First-principles data

GeN8Si5 (#82) (+3% isotropic strain within the (001) plane) was studied in GFN1-xTB (tight binding), where its V/N equals 11.0 Å³/atom.

A sheet of MoWS4 was studied in PBEsol, where its ionisation energy equals 5.86 eV.

An atomically thin sheet of Cd2S3Sn2Te was studied in PET-MAD-S 1.6 (machine-learned potential) (remark: doubtful: it includes the strain energy of another functional's geometry), where its E_f equals -0.38 eV atom⁻¹.

layered LiNbO2 (+3% (0001) biaxial strain, out-of-plane dimension fixed) was studied in PBEsol (remark: without LO-TO splitting), where its highest phonon wavenumber at q = 0 (without LO–TO splitting) equals 661 cm-1.

Within PBEsol, AlGaIn2S6 (#146) is found to have a conduction-band effective mass of 0.11 m₀.

TaCo2Al (P4/mmm) was studied in PBE, where its E_f equals -0.38 eV atom⁻¹.

Within PET-MAD-S 1.6 (machine-learned potential), rhombohedral Bi is found to have a V/N of 36.8 Å³/atom. Experimentally, Bi (R-3m) has a volume of 35.38 Å³/atom (diffraction).

Within r2SCAN, Na2NbO6Ta (#146) (+2% (0001) biaxial strain, out-of-plane dimension fixed) is found to have a theoretical E_g of 2.96 eV.

ScSi2V (#51) (at 2.5 GPa) was studied in PBE, where its d_max from V to its first coordination shell equals 2.603 Å and its change in cell volume equals -2.057 %.

CoCu3 (#65) (+1.5% isotropic strain within the (001) plane) was studied in PBEsol, where its V/N equals 11.3 Å³/atom.

Within rev-vdW-DF2, BCZn (#187) (remark: doubtful: it includes the strain energy of another functional's geometry) is found to have an E_f of 0.23 eV atom⁻¹.

Within PBE, Ca3FeGe6Mn2 (#71) is found to have a V/N of 18.2 Å³/atom.

Al2In2OS5 (#5) (-1% uniaxial deformation along [100]) was studied in PBEsol, where its conduction-band effective mass equals 0.15 m₀.

Within PBEsol, NbS4Sn (#65) is found to have a V/N of 21.7 Å³/atom.

GeN8Si4Sn (#6) (uniaxial ε_[100] = +2.4%, ε_⊥ = 0) was studied in PBE, where its theoretical E_g (direct) equals 2.453 eV.

SnSi3 (P21/m) (on the lattice of GeSi3) was studied in LDA (remark: doubtful), where its N(E) within ~0.4 eV of E_F equals 0.130 states/eV per atom.

Within GFN1-xTB (tight binding), MoNbS2Se2 (#156) (-3.6% (0001) biaxial strain, out-of-plane dimension fixed) is found to have a N(E) within ~0.2 eV of E_F of 0.720 states/eV per atom, a strain energy of 22.84 meV atom⁻¹ and a direction-averaged in-plane stress σ_ip (positive for tension) of -6.149 GPa.

N3W2Zr (#164) (keeping the ZrNb2N3 lattice) was studied in PBEsol, where its N(E) within ~0.2 eV of E_F equals 0.464 states/eV per atom.

Hf2MgO6Zn (#146) was studied in PBEsol, where its E_f equals -2.90 eV atom⁻¹.

Within PBEsol, CdMn4O8Zn (#22) (+1.5% isotropic strain within the (001) plane) is found to have a d_max from O to its first coordination shell of 2.193 Å and a perpendicular strain ε_⊥ along the (001) normal of -2.263 %.

GaN3Sc2 (#71) (at 20 GPa) was studied in PET-OMat-S+D3(BJ) (machine-learned potential), where its V/N equals 9.9 Å³/atom.

Within r2SCAN, Ba2O9SrTi3 (#65) (-0.8% uniaxial deformation along [100]) is found to have a cell length a of 5.573 Å, a b lattice parameter of 16.86 Å, a length of lattice vector c of 3.978 Å, a mass per unit volume of 5.774 g/cc, a nearest-neighbor distance averaged over all atoms of 2.137 Å and a shortest O–neighbor distance in the first coordination shell of 1.965 Å.

Within PBEsol, SrCaNb2O6 (Fm-3m) is found to have an E_f of -2.92 eV atom⁻¹.

Within optB88-vdW, TiHfCN (P4/mmm) is found to have a C13 of 113.7 GPa, a C33 of 623.3 GPa, a C44 of 189.4 GPa, a ν_H of 0.197, a speed of sound (longitudinal, polycrystalline) of 7.429 km/s and a transverse acoustic velocity v_T in polycrystalline form of 4.563 km/s. Experimentally, TiHfCN (alloy, Fm-3m) has a Poisson's ratio of 0.21 (sound velocity).

Within PBEsol, Ge3Si7Sn2 (#8) (+3% uniaxial deformation along [001]) is found to have a N(E) within ~0.4 eV of E_F of 0.201 states/eV per atom, a strain energy of 7.899 meV atom⁻¹ and an applied uniaxial stress (σ > 0 for tension) of 3.809 GPa.

Within PBEsol, AlIn5Pt3 (#156) (-0.5% uniaxial deformation along [0001]) (remark: doubtful) is found to have a strain energy of 0.237 meV atom⁻¹.

An atomically thin sheet of Se2V was studied in PBE, where its spin polarization near E_F equals -9.25 % and its in-plane ⟨Y_2D⟩ equals 66.47 N/m.

Within PBE, AgInSSe (#24) (-1% isotropic strain within the (010) plane) is found to have a strain energy of 0.719 meV atom⁻¹ and a direction-averaged in-plane stress σ_ip (positive for tension) of -0.409 GPa.

Cu3Al (Pmmn) (+1% biaxial strain in the (010) plane) was studied in LDA, where its theoretical E_g equals 0.00 eV.

rutile GeO2 was studied in PBE, where its theoretical E_g (direct) equals 1.244 eV. Experimentally, GeO2 (P42/mnm) has a band gap of 4.6 eV (rutile, single crystal, spectroscopic ellipsometry).

Within PBEsol, orthorhombic Ba2SiO4 (Pnma) is found to have a d_max from O to its first coordination shell of 1.657 Å.

CuO3Zn2 (#156) was studied in PBE, where its magnetic moment equals 0.02 Bohr magnetons per atom.